First-principles data

We ran PET-OMAD-S (machine-learned potential) on Ga₂AlBAs₄ (space group P3m1) and found that its bulk modulus B0 is 75 GPa.
Experimentally, SnSSe (alloy, P-3m1) has a band gap of 1.59 eV (nanostructure, diffuse reflectance). We ran PBE+D3 on SnSSe (space group P2₁/m) (under biaxial strain of -1.6% in the (100) plane) and found that its calculated energy gap is 0.54 eV.
Experiment gives NaSbO3 (R-3) a volume of 12.92 Å³/atom (diffraction). When NaSbO3 (space group Cmcm) is calculated with DFT-r2SCAN, the mean atomic volume is 11.4 Å³ per atom.
In the lab, unstrained CdTe (F-43m) shows a volume of 34.01 Å³/atom (diffraction). We ran PW91 on zinc blende cadmium telluride (space group F4̄3m) (under biaxial strain of -2% in the (001) plane) and found that its mean atomic volume is 36.1 Å³ per atom.
When unstrained BiSbO4 (C2/c) is measured, the static permittivity is 19.3 (powder, microwave dielectric measurement). When BiSbO4 (space group Cmmm) (+2.4% uniaxial strain along [010], other dimensions held) is calculated with DFT-PBE, the ε(0) is 31.6.
When ordered AlSb₀.₂₅P₀.₇₅ (space group P4̄3m) is calculated with PET-MAD-S 1.6 (machine-learned potential), the mean atomic volume is 22.6 Å³ per atom.
We ran PET-OMat-S+D3(BJ) (machine-learned potential) on a freestanding sheet of PbI₂ (lead iodide) and found that its mean 2D Young's modulus is 13.48 N/m.
We ran DFT-PBEsol on GaI₃O₉ (space group P6₃) and found that its ε(0) is 10.1.
We ran DFT-PBEsol on Co4Pd3Ni (space group Amm2) (-1% biaxial strain in the (001) plane) and found that its calculated energy gap is 0.00 eV.
When Ta3VO10 (space group Pm) is calculated with PET-OMAD-S (machine-learned potential), the mean atomic volume is 13.2 Å³ per atom.
When Zr₃STe₅ (space group P3m1) (under biaxial strain of -3% in the (0001) plane) is calculated with optB86b-vdW, the density of states N(E) averaged over approximately EF ± 0.2 eV is 0.379 states/eV per atom.
We ran DFT-PBEsol on AuCuSb (space group Pmm2) and found that its maximum first-shell Au–neighbour separation r_max is 2.944 Å.
When Co₃NiSi₈ (space group C2/m) (ε_biax = +3% in the (100) plane, all other strains zero) is calculated with DFT-PBE, the density of states N(E) averaged over approximately EF ± 0.4 eV is 0.325 states/eV per atom, the energy difference ΔE with respect to the unstrained lattice is 27.34 meV atom⁻¹ and the mean in-plane stress σ∥ (positive = tensile) is 10.24 GPa.
We ran DFT (LDA) on Hf₃InN₄ (space group Pm3̄m) and found that its density of states N(E) averaged over approximately EF ± 0.2 eV is 0.274 states/eV per atom.
We ran DFT-HSE06 on ScTaO4 (space group Cmmm) (-2% biaxial strain in the (100) plane) and found that its calculated energy gap is 4.06 eV.
When Co2CuAl (space group P3m1) is calculated with DFT-PBE, the density of states N(E) averaged over approximately EF ± 0.2 eV is 0.860 states/eV per atom, the average Fermi velocity is 2.693 10⁵ m/s, the spin polarization ratio near the Fermi energy is -57.88 %, the largest single-site spin moment (m_max) is 1.723 μ_B, the intraband plasma frequency ωp (isotropic average) is 5.055 eV and the basal-plane Drude plasma energy ħω_p is 5.038 eV.
In experiments on ZnO (P63mc), the Debye temperature is 415 K. When wurtzite zinc oxide is calculated with SevenNet-l3i5+D3(BJ) (machine-learned potential), the Debye temperature ΘD from the average sound velocity is 377.9 K.
We ran DFT-PBEsol on LaYAl₂O₆ (space group I4̄2m) (under biaxial strain of +3% in the (100) plane) and found that its lattice parameter c is 7.764 Å, its mass per unit volume is 5.780 g cm⁻³, its nearest-neighbor distance averaged over all atoms is 2.014 Å, its shortest O–X distance (X in the first shell) is 1.897 Å, its maximum first-shell O–neighbour separation r_max is 1.945 Å and its strain perpendicular to the (100) plane is -1.817 %.
When HgGeO₃ (space group R32) is calculated with SevenNet-l3i5 (machine-learned potential) (remark: without LO-TO splitting), the highest phonon wavenumber at q = 0 (without LO–TO splitting) is 651 cm⁻¹.
Measurements on unstrained ZnSe (F-43m) find a band gap of 2.8 eV (0 K). When 6H-ZnSe (space group P63mc) (+1.5% uniaxial strain along [1-100]) is calculated with HSE06+D3(BJ), the calculated energy gap is 2.48 eV.
We ran DFT-PBEsol on CaZrO₂I₂ (space group P4mm) (at a pressure of 2 GPa) (remark: doubtful) and found that its reciprocal of the direction-averaged inverse hole effective mass is 0.670 mₑ.
When unstrained SiO2 (quartz, P3121) is measured, the band gap is 9.0 eV (approximate). When high quartz (silica) (under biaxial strain of +0.5% in the (0001) plane) is calculated with PBE0@PBE, the calculated energy gap is 8.20 eV.
When Mo₆PbSn (space group Pm3̄) is calculated with PET-OMAD-S (machine-learned potential), the bulk modulus B0 is 220 GPa.
When AlTaO₄ (aluminum tantalate) (space group P4̄m2) is calculated with HSE06@PBE, the calculated energy gap is 4.94 eV.
We ran PET-MAD-S 1.6 (machine-learned potential) on Ag₂PbGeS₄ (space group Fmm2) and found that its ΔE vs. I4̄ order is -46.04 meV atom⁻¹.
When In₄GaAlN₆ (space group P3m1) is calculated with GFN1-xTB (tight binding), the isotropic shear modulus μ (Hill approximation) is 32.21 GPa, the polycrystalline Young's modulus (Hill) is 85.50 GPa, the stiffness matrix element C11 is 127.1 GPa, the stiffness matrix element C12 is 59.12 GPa, the stiffness matrix element C13 is 55.78 GPa and the stiffness matrix element C33 is 148.6 GPa.
When a freestanding sheet of B₂PN (in-plane εxx = εyy = -1.5%) is calculated with DFT-PBEsol, the E_vac − E_VBM is 4.64 eV.
Experimentally, CuSe (P63/mmc) has a formation enthalpy of -41 kJ/mol, or -0.21 eV/atom (298 K, thermochemical tables). We ran r2SCAN+D4 on klockmannite CuSe (space group P63/mmc) (remark: doubtful: it includes the strain energy of another functional's geometry) and found that its formation energy from the elements is -0.17 eV atom⁻¹.
When GeSiN2O (space group Cc) (+1% uniaxial strain along [010]) is calculated with DFT-PBEsol, the mean atomic volume is 13.0 Å³ per atom.
When sulvanite-type Cu3TaSe4 (space group P-43m) (-1.5% uniaxial strain along [111]) is calculated with DFT-PBE, the energy difference ΔE with respect to the unstrained lattice is 0.927 meV atom⁻¹.
We ran DFT-r2SCAN on ordered Sc₀.₇₅In₀.₂₅N (space group Cmmm) and found that its mean atomic volume is 11.7 Å³ per atom.
We ran DFT-r2SCAN on PtBi (space group P63/mmc) (on the lattice of MnBi) and found that its lowest zone-centre optic mode frequency (negative when imaginary) is 54.91 cm⁻¹.